Calculated properties

Formula; Space group; System; experimental value; Method; Remark; Calculated band gap [eV]
Cr₂NiTe₄; C2/m, #12; -; -; DFT-PBE; -; 0.00
GaPd₂(001) surface; Pnma, #62; d_slab = 7.8 Å; -; DFT-PBEsol; -; 0.00
antiperovskite Ca3PbO; Pm-3m; -; -; SCAN; -; 0.00
HfSSe; P-3m1; sheet, 2 layers; -; HSE03; -; 1.17
chalcopyrite MgSiP2; I-42d; -; band gap 2.34 eV (chalcopyrite, UV-vis-NIR transmittance); GW (G0W0 from PBE); -; 2.04
BiGeSbTe₄; R3m, #160; 2D slab, 2-layer; bulk BiGeSbTe4 (trigonal, R-3m): band gap 0.2 eV; HSEsol; -; 0.75
CdCl₃IRb₂; Immm, #71; -; -; B3LYP; -; 3.91
InBP2; R3m; (11-20) surface, 5.5 Å film; -; RPBE; doubtful: the gap is so narrow that the bands may be crossed or inverted; 0.11